Simulation summary

CsClF₂ (R-3m)
functional: r²SCAN+rVV10
calculated smallest direct band-gap energy Eg,dir: 4.08 eV

WSe3Br6 (P-1)
functional: HSE
calculated smallest direct band-gap energy Eg,dir: 0.33 eV

TiLi₂O₃ (Cmc2₁)
functional: HSE
calculated smallest direct band-gap energy Eg,dir: 6.02 eV
calculated density: 2.74 g cm⁻³
observed: TiLi2O3 (C2/c): density 3.46 g/cm³

BaPoO₃ (P6₃mc)
functional: HSE
calculated smallest direct band-gap energy Eg,dir: 5.16 eV

KCaF3 (Pm-3m)
functional: PBE0
calculated smallest direct band-gap energy Eg,dir: 9.23 eV
calculated density: 2.58 g cm⁻³
ΔE vs. competing phases: 26 meV per atom
observed: KCaF3 (Pnma): band gap 10.86 eV, density 2.67 g/cm³ (single crystal, laser host, lightly Yb-doped)

BeIF (C222₁)
functional: HSE06+D3
calculated smallest direct band-gap energy Eg,dir: 5.74 eV
calculated density: 4.22 g cm⁻³

CsLuS2 (P63/mmc)
functional: HSE
calculated smallest direct band-gap energy Eg,dir: 3.90 eV

CrPdKF₆ (R3)
functional: r²SCAN+U
calculated smallest direct band-gap energy Eg,dir: 2.32 eV

V₃Al₂O₆ (C2/m)
functional: r²SCAN+U
calculated smallest direct band-gap energy Eg,dir: 2.52 eV

SnZnN₂ (Pmc2₁)
functional: HSE
calculated smallest direct band-gap energy Eg,dir: 1.35 eV
calculated density: 6.56 g cm⁻³
ΔE vs. competing phases: 28 meV per atom

IrTe₂I (P2₁/c)
functional: r²SCAN+D4
calculated smallest direct band-gap energy Eg,dir: 1.05 eV

Mg₂C₃ (Pnnm)
functional: HSE
calculated smallest direct band-gap energy Eg,dir: 3.53 eV
calculated density: 2.24 g cm⁻³
ΔE vs. competing phases: 162 meV per atom
observed: density 2.204 g/cm³ (X-ray)

MgGeO₃ ilmenite
functional: HSE
calculated smallest direct band-gap energy Eg,dir: 6.15 eV
calculated density: 4.98 g cm⁻³
ΔE vs. competing phases: 14 meV per atom
observed: density 4.97 g/cm³ (ilmenite); MgGeO3 (Pbca): optical gap 5.68 eV (polycrystal, 295 K, diffuse reflectance)

ScNiNa₂O₄ (P-1)
functional: r²SCAN+U
calculated smallest direct band-gap energy Eg,dir: 1.00 eV

Ba₄XeF₁₄ (I4)
functional: HSE
calculated smallest direct band-gap energy Eg,dir: 4.26 eV
calculated E_gap with SO coupling: 3.94 eV
calculated density: 4.88 g cm⁻³
ΔE vs. competing phases: 40 meV per atom

Li2MgSiO4 (P2/c)
functional: HSE
calculated smallest direct band-gap energy Eg,dir: 8.05 eV

ZrBa₂O₄ (I4/mmm)
functional: HSE
calculated smallest direct band-gap energy Eg,dir: 3.92 eV

Tl₂CO₃ (R32)
functional: HSE
calculated smallest direct band-gap energy Eg,dir: 4.08 eV

CaNa₂Sb₂ (P4/mbm)
functional: HSE
calculated smallest direct band-gap energy Eg,dir: 0.24 eV

TiFeRa₂O₆ (R-3m)
functional: r²SCAN
calculated smallest direct band-gap energy Eg,dir: 1.52 eV

La(OH)Se·2H₂O (Amm2)
functional: r²SCAN+rVV10
calculated smallest direct band-gap energy Eg,dir: 2.65 eV

ZnLi₂O₂ (I4₁/acd)
functional: HSE
calculated smallest direct band-gap energy Eg,dir: 3.44 eV

KFeS2 (C2/c)
functional: GGA-PBE
calculated smallest direct band-gap energy Eg,dir: 0.82 eV

Mn₂NiSe₃ (P6₃/mcm)
functional: r²SCAN+rVV10
calculated smallest direct band-gap energy Eg,dir: 0.41 eV

KAlO2 (I-42d)
functional: r²SCAN
calculated smallest direct band-gap energy Eg,dir: 4.85 eV

beta-TaON
functional: HSE
calculated smallest direct band-gap energy Eg,dir: 3.37 eV
observed: smallest direct gap 2.67 eV (powder, optical)

Li2ZnSiSe4 (P21/c)
functional: HSEsol
calculated smallest direct band-gap energy Eg,dir: 3.38 eV
calculated density: 3.83 g cm⁻³
ΔE vs. competing phases: 32 meV per atom

Al2TiVO6 (R-3)
functional: r²SCAN
calculated smallest direct band-gap energy Eg,dir: 1.00 eV

NiCs₂GeBr₆ (R3m)
functional: r²SCAN
calculated smallest direct band-gap energy Eg,dir: 1.54 eV

alpha-SnO (P4/nmm)
functional: GGA-PBE
calculated smallest direct band-gap energy Eg,dir: 1.94 eV
observed: smallest direct gap 2.5 eV

PdCl₂ (C2/m)
functional: HSE06+D3
calculated smallest direct band-gap energy Eg,dir: 2.91 eV
calculated density: 4.23 g cm⁻³
ΔE vs. competing phases: 25 meV per atom
observed: PdCl2 (orthorhombic, Pnnm): density 4 g/cm³ (291 K)

Zr₂N₂Se (P6₃/mmc)
functional: HSE
calculated smallest direct band-gap energy Eg,dir: 2.49 eV